Calculated properties

Task: estimate the r²SCAN+SOC result for a Sc substitutional on Ba in trigonal BaSi₂ (25% Sc doping).
Answer: N(E) within ~0.4 eV of E_F 0.292 states/eV per atom

Q: What does DFT (LDA) give for monoclinic Ba₂SbSnP (P2₁/m)?
A: The ΔE_f is -0.9 eV atom⁻¹.

Q: What does DFT-r2SCAN give for monoclinic RuScSr₂O₆ (C2/m) (remark: not the ground state)?
A: The unit-cell parameter a is 9.745 angstrom, the lattice parameter b is 5.626 angstrom and the lattice parameter c is 5.672 angstrom.
As measured, it has b = 5.627 Å (powder, combined neutron and synchrotron X-ray Rietveld refinement, on the paper's own axes).

Q: What does DFT-PBEsol give for the (112̄0) surface of rhombohedral ordered SnS₀.₂Te₀.₈ (R3̄m) (8.8 Å slab)?
A: The mean NN distance is 2.864 angstrom, the separation of the film's two opposite outermost atomic planes is 6.878 angstrom and the minimum interatomic distance is 2.623 angstrom.

Q: What does DFT-PBEsol give for neutral O in an interstitial position in tetragonal Ga₂InY₅ (I4/mcm) (32 atoms per supercell) (remark: doubtful: it relaxed to a cell whose proportions differ from the given one's by over 8%)?
A: The N(E) within ~0.4 eV of E_F is 0.941 states/eV per atom.

Task: estimate the DFT-r2SCAN result for the (101̄0) surface of trigonal Ag₃Rh₂Mg₄ (P3̄m1) (15.4 Å slab).
Answer: N(E) within ~0.2 eV of E_F 0.361 states/eV per atom

Task: estimate the DFT-r2SCAN result for orthorhombic Sn₂GaInSr₂Ba (Imm2).
Answer: mean Sr–neighbor distance (7 nearest neighbors) 3.595 angstrom

Task: estimate the DFT-PBEsol result for tetragonal Al₂NiO₄ (I4₁/amd).
Answer: unit-cell parameter a 5.707 angstrom and lattice parameter c 8.066 angstrom

Q: What does PET-OMat-S (machine-learned potential) give for Sr4CrMoO8 (Cmmm)?
A: The maximum zone-centre phonon frequency ω_max of the modelled cell is 859.3 cm⁻¹ and the formation energy referenced to the I4/mmm phases of Sr₂MoO₄ and Sr₂CrO₄ is -81.78 meV atom⁻¹.

Q: What does DFT-r2SCAN give for monoclinic CuCo₆Ti₅ (C2/m)?
A: The N(E) within ~0.4 eV of E_F is 0.845 states/eV per atom.

Q: What does r²SCAN+D4 give for a neutral P-on-Ga antisite (site 1 of 5) in Ga5AlNP5 (Pm) (24-atom cell, from the pure elements) (remark: doubtful: it includes the strain energy of another functional's geometry)?
A: The ΔE_f is 2.8 eV.

Q: What does MACE-MPA-0+D3(BJ) (machine-learned potential) give for a 2D sheet of monoclinic ordered InSe₀.₇₅S₀.₂₅ (Pm) (1 monolayer)?
A: The ΔE_f is -0.5 eV atom⁻¹.